[PBEsol] trigonal W5Nb (space group P-3m1, #164): ab-plane ρ × λ = 8.525 10⁻¹⁶ Ω m², ρ_0 × λ (∥ c) = 8.600 10⁻¹⁶ Ω m², Poisson's ratio ν_H in the Hill approximation = 0.294, polycrystalline longitudinal elastic wave velocity v_l = 5.274 km s⁻¹, polycrystalline shear wave velocity = 2.847 km s⁻¹, Debye temperature (elastic) = 375.9 K
[PBEsol0] trigonal BaMg2SbBi (space group P3m1, #156), constrained to the SrMg2SbBi lattice: calculated lowest direct bandgap = 2.316 eV
[PBEsol] tetragonal Rh2SrP2 (space group I4/mmm, #139): density = 6.613 g cm⁻³, mean distance to the closest neighbouring atom = 2.514 Å, a = 3.909 Å, c lattice constant = 11.68 Å, mean distance between the strontium site and the 20 closest atoms = 3.471 Å [lab value: a = 3.937, c = 11.715 Å (single crystal, 297.9 K, single-crystal X-ray diffraction)]
[HSE06] tetragonal Al2GaP3 (space group I-4m2, #119), (001)-plane biaxial strain: -1%: calculated lowest direct bandgap = 2.671 eV
[HSE06] tetragonal Mo2Ta3 (space group I4/mmm, #139): lowest zone-center optical phonon frequency (negative if imaginary) = 38.31 1/cm
[HSE06] AgPbAlTe3 (space group Cm), on the lattice of AgCdAlTe3: calculated lowest direct bandgap = 1.636 eV
[HSE06] PbHgZn2S4 (space group R3m), on the lattice of CdHgZn2S4: calculated lowest direct bandgap = 2.128 eV
[r2SCAN] GeSi3 (space group Pmm2): average volume per atom = 20.7 A^3/atom